revPBE predicts that chalcopyrite CuFeS₂ has a lattice constant a of 5.318 Å and a lattice constant c of 10.485 Å. As measured, it has a = 5.299, c = 10.434 Å (chalcopyrite).
DFT-r2SCAN gives CsHoZnTe3 in Cmcm a lattice constant a of 4.400 Å, a lattice constant b of 17.109 Å and a lattice constant c of 11.656 Å. In experiments on CsHoZnTe3 (Cmcm), a = 4.376, b = 16.721, c = 11.582 Å (153 K, diffraction, on the paper's own axes).
DFT-r2SCAN predicts that α-Li₃N has a lattice constant a of 3.623 Å and a lattice constant c of 3.876 Å. As measured, it has a = 3.665, c = 3.89 Å (Li3N type, hP4).
HSEsol predicts that alpha-Ta has a lattice constant a of 3.280 Å. In the lab, Ta (Im-3m) shows a = 3.303 Å (bcc, 85 K, powder X-ray diffraction).
MS2 predicts that monoclinic SrHI₃O₉ in #14 has a lattice constant a of 7.060 Å, a lattice constant b of 16.183 Å, a lattice constant c of 7.372 Å and a cell angle β of 93.29 degrees.
DFT-r2SCAN predicts that orthorhombic GeS has a lattice constant a of 10.818 Å, a lattice constant b of 3.588 Å and a lattice constant c of 4.557 Å. When it is measured, a = 10.494, b = 3.642, c = 4.305 Å (orthorhombic layered, single crystal, 300 K, single-crystal XRD, on the paper's own axes).
PBE+U predicts that half-Heusler DyNiSb has a lattice constant a of 6.374 Å. When DyNiSb (F-43m) is measured, a = 6.308 Å (diffraction).
PBE+D3 gives double perovskite Sr₂InNbO₆ in #14 a lattice constant a of 5.736 Å, a lattice constant b of 5.789 Å, a lattice constant c of 9.957 Å and a cell angle β of 125.26 degrees. Experiment gives Sr2InNbO6 (P21/c) a = 5.735, b = 5.742 Å (neutron powder diffraction, on the paper's own axes).
DFT-PBE gives 1T-TiS2 in P-3m1 a lattice constant a of 3.417 Å and a lattice constant c of 6.589 Å. As measured, TiS2 (P-3m1) has a = 3.407, c = 5.695 Å (CdI2 type, single crystal, X-ray diffraction).
PBE0 predicts that orthorhombic Pd(IO₃)₂ in #61 has a lattice constant a of 6.208 Å, a lattice constant b of 6.367 Å and a lattice constant c of 14.755 Å. In experiments on it, a = 5.839, b = 6.037, c = 15.071 Å (293 K, diffraction, on the paper's own axes).
DFT-PBEsol gives orthorhombic Sr₂Bi₂O₅ in #62 a lattice constant a of 14.269 Å and a lattice constant b of 6.148 Å. Measurements on it find a = 14.293, b = 6.172, c = 7.651 Å (XRD, on the paper's own axes).
PBE0 predicts that BaFeF4 in Cmc21 has a lattice constant a of 4.268 Å, a lattice constant b of 15.059 Å and a lattice constant c of 5.797 Å. Experiment gives it a = 4.24, b = 14.873, c = 5.834 Å (diffraction, on the paper's own axes).
revPBE+D3 predicts that fluorite CdF₂ has a lattice constant a of 5.476 Å. In experiments on CdF2 (Fm-3m), a = 5.388 Å (cubic).
DFT-r2SCAN predicts that Cu₁₂Sb₄S₁₃ tetrahedrite has a lattice constant a of 10.306 Å. In the lab, it shows a = 10.327 Å (tetrahedrite, 298 K, X-ray diffraction).
AM05 predicts that monoclinic K₂WO₄ in #12 has a lattice constant a of 12.468 Å, a lattice constant b of 6.209 Å, a lattice constant c of 7.620 Å and a cell angle β of 116.23 degrees. Measurements on K2WO4 (C2/m) find a = 12.39, b = 6.105, c = 7.56 Å (crystal structure determination, on the paper's own axes).
B3LYP gives orthorhombic CoB in #62 a lattice constant a of 5.157 Å, a lattice constant b of 3.066 Å and a lattice constant c of 3.885 Å. As measured, it has a = 5.25, b = 3.042, c = 3.956 Å (powder X-ray diffraction, on the paper's own axes).
vdW-DF2 predicts that CdI2-type HfTe₂ has a lattice constant a of 4.153 Å and a lattice constant c of 7.072 Å. Experiment gives it a = 3.951, c = 6.658 Å.
revPBE predicts that rock-salt SrTe in #225 has a lattice constant a of 6.791 Å. Measurements on SrTe (Fm-3m) find a = 6.65 Å (rock salt).
DFT-PBE gives rock-salt EuTe in Fm-3m a lattice constant a of 6.522 Å. Experiment gives EuTe (Fm-3m) a = 6.603 Å (NaCl type).
DFT-r2SCAN predicts that L12 ScRh₃ has a lattice constant a of 3.896 Å. In experiments on it, a = 3.903 Å (polycrystal).
r²SCAN+D3 predicts that α-NiS in P63/mmc (remark: D3 may have made this false) has a lattice constant a of 3.446 Å and a lattice constant c of 5.372 Å. When NiS (P63/mmc) is measured, a = 3.439, c = 5.348 Å (NiAs type, form stable above 485 C).
r²SCAN+D4 predicts that monoclinic TeCl₄ in #15 has a lattice constant a of 16.936 Å, a lattice constant b of 10.508 Å, a lattice constant c of 15.135 Å and a cell angle β of 116.78 degrees.
HSE06+D3 gives Ti₂CS MAX phase a lattice constant a of 3.130 Å and a lattice constant c of 11.028 Å. Measurements on it find a = 3.204, c = 11.211 Å (hexagonal 211 MAX phase, ceramic).
optB88-vdW gives cubic Rb₂TeBr₆ a lattice constant a of 10.758 Å. Experimentally, Rb2TeBr6 (Fm-3m) has a = 10.713 Å (X-ray diffraction).
DFT-r2SCAN gives cubic CeSn₃ in #221 a lattice constant a of 4.724 Å. Measurements on it find a = 4.721 Å (powder, 293 K, X-ray diffraction).
MS2 gives HoIr2 in Fd-3m a lattice constant a of 7.457 Å. In the lab, it shows a = 7.503 Å (diffraction).
DFT-PBE gives green phase BaY₂CuO₅ a lattice constant a of 12.230 Å, a lattice constant b of 5.695 Å and a lattice constant c of 7.239 Å. In the lab, it shows a = 12.179, b = 5.659, c = 7.132 Å (293 K, diffraction, on the paper's own axes).
r²SCAN0 predicts that monoclinic AlBr₃ in #14 has a lattice constant a of 7.579 Å, a lattice constant b of 7.220 Å, a lattice constant c of 10.447 Å and a cell angle β of 96.99 degrees.
DFT-PBE gives rhombohedral NiCO₃ in #167 a lattice constant a of 4.635 Å and a lattice constant c of 14.882 Å. In experiments on it, a = 4.598, c = 14.723 Å (calcite type, 299 K, X-ray diffraction).
revPBE+D3 gives trigonal RbAg₂SbS₄ in #154 a lattice constant a of 6.579 Å and a lattice constant c of 16.497 Å. Experimentally, it has a = 6.63, c = 16.7 Å (diffraction).
r²SCANh gives orthorhombic Ga₂Sn₂S₅ in #33 a lattice constant a of 12.542 Å, a lattice constant b of 6.322 Å and a lattice constant c of 10.976 Å. As measured, Ga2Sn2S5 (Pna21) has a = 12.41, b = 6.22, c = 10.88 Å (diffraction, on the paper's own axes).
DFT-r2SCAN predicts that rhombohedral NaYbS₂ in #166 has a lattice constant a of 3.950 Å and a lattice constant c of 19.530 Å. As measured, it has a = 3.901, c = 19.736 Å (293 K, diffraction).